- cubic perovskite rubidium tantalate: r²SCAN volume per atom 13.1 A^3/atom [experimental value: RbTaO3 (C2/m): volume 16.53 Å³/atom (diffraction)]
- silicon containing 10^20 gallium atoms per cm³ and grown at 650 °C: r²SCAN log₁₀ of the valence-band hole concentration in cm⁻³ 20.00, log10 of the solubility limit in cm⁻³ 19.54, supersaturation (μ − μ_sat) 0.178 eV